Computed values

GaAl3Sb4 [Cc], neutral vacant Sb site (Va_Sb) (site 4 of 4), supercell size: 32 atoms
functional: HSE06
computed widest gap in the density of states around EF: 0.259 eV
computed highest occupied to lowest unoccupied eigenvalue gap: 0.000 eV

(100) CaRhCoP2 surface [I-4m2], t_film = 7.8 Å
functional: PBEsol
computed Eg: 0.0 eV

Ru2Pt5AgAl7 [Cm]
functional: r²SCAN
cell parameter a: 6.935 Å
b: 4.016 Å
c: 18.74 Å

RaThN2 [P6_3/mmc], neutral vacant Ra site (Va_Ra), supercell size: 32 atoms
functional: PBEsol
remark: doubtful: the moment doesn't fit the electron count, so bands are partly filled on this k-mesh
total spin moment ms of the cell: 1.252 μ_B
maximum spin magnetic moment on a single atom: 0.095 μ_B

(100) Zr8Cu surface [I4/mmm], t_film = 18.9 Å
functional: LDA
work function: 3.7 eV

CsCaCO3F [P-62m], Ge-for-C substitution (Ge_C) (site 2 of 2), 1/6 substitution
functional: PBEsol
substitutional energy: 2.0 eV

(11-20) Li2BaSrSb2 surface [P-3m1], t_film = 9.7 Å
functional: HSE06
computed minimum direct energy gap: 1.526 eV

Sr8Ca [I4/mmm], (110) surface, 17.6 Å film
functional: r2SCAN+rVV10
work function: 2.6 eV

(100) AgCd2AlSe4 surface [I-42m], t_film = 15.0 Å
functional: LDA
ionization energy: 5.9 eV

SrNiIn4 [Cmcm]
functional: r²SCAN
cell volume per atom: 23 Å³/atom

Mg2Zr2Ti [I4/mmm]
functional: PBEsol
cell volume per atom: 21 Å³/atom

GeTe2 (germanium ditelluride) [I-42d], (110) slab, t_film = 20.5 Å
functional: PBEsol
surface energy σ: 0.3 J/m^2

Cs2LiIrBr6 [P-3m1]
functional: PBEsol
C33: 22.65 GPa
C44: 2.43 GPa
Poisson's ratio (Voigt–Reuss–Hill average): 0.287

(100) B5As3Sb2 surface [C2], t_film = 7.8 Å
functional: PBEsol
surface energy σ: 1.6 J/m^2

LuRhSn [P31m], Ag-for-Rh substitution (Ag_Rh) (next to 6 Lu and 3 Sn), 1/9 substitution
functional: r2SCAN+SOC
average DOS within approximately ±0.4 eV of the Fermi level: 0.437 states/eV per atom

Ag3GeS4 [I-42m]
functional: r²SCAN
cell parameter a: 5.658 Å
c: 11.18 Å

NbW2Mo [Immm], (010) surface, 6.7 Å film
functional: PBEsol
surface energy σ: 3.4 J/m^2

(001) Au6Cu5 surface [Immm], t_film = 5.9 Å
functional: HSEsol
computed Eg: 0.0 eV

Ca5MgGa2 [Fmmm], neutral Ga-on-Ca antisite (Ga_Ca) (14-fold site), pure-element reservoirs, 32-atom supercell
functional: LDA
remark: doubtful: it includes the strain energy of another functional's geometry
E_f: 0.3 eV

rutile germanium dioxide [P4_2/mnm], Pb-for-Ge substitution (Pb_Ge), with 12.5% lead
functional: DD-r2SCANH+SOC
computed widest gap in the density of states around EF: 4.256 eV
computed highest occupied to lowest unoccupied eigenvalue gap: 4.256 eV
expt.: undoped GeO2 (rutile, P42/mnm): band gap = 4.68 eV (10 K, optical absorption)

hcp Co [P63/mmc], (0001) surface, 13.9 Å film
functional: PBEsol
surface energy σ: 2.5 J/m^2
expt.: Co (β (HCP), P63/mmc): mean surface energy = 2.1 J/m²

TaRu3, slab model of the (0001) surface, with a thickness of about 9 Å
functional: PBEsol
average DOS within approximately ±0.2 eV of the Fermi level: 0.899 states/eV per atom

Mg2PdGa8 [Cmmm], Cd-for-Ga substitution (Cd_Ga) (site 1 of 3), 1/24 substitution
functional: PBEsol
cell parameter a: 5.934 Å
b: 5.952 Å
c: 11.04 Å
doped-site bond distance d_avg, averaged over the 12 nearest neighbours: 3.005 Å
atomic volume change ΔΩ/Ω0: 0.779 %

Ti3Ir2Pd [P4/mmm], neutral Pd-on-Ir antisite (Pd_Ir), supercell size: 24 atoms
functional: LDA
average DOS within approximately ±0.4 eV of the Fermi level: 1.077 states/eV per atom